Computed values

In the lab, InP (F-43m) at ambient pressure shows a volume of 25.41 Å³/atom (diffraction). When InP [I4/m] (at 1 GPa) is calculated with GGA-PBEsol, the cell volume per atom is 20.8 Å³ per atom.
When AuCrS2 [R-3m] (+2% biaxial strain in the (10-10) plane) is calculated with r2SCAN+rVV10, the maximum atom-resolved spin moment is 2.897 μ_B.
When ScTi2Fe3 [P4/mmm] is calculated with GGA-PBEsol, the near-Fermi-level density of states (DOS, window half-width ≈ 0.4 eV) is 0.841 states/eV per atom.
We ran r2SCAN meta-GGA on Pb3SnS3Se [R3m] and found that its lowest zone-center optical phonon frequency (negative if imaginary) is -45.04 cm-1.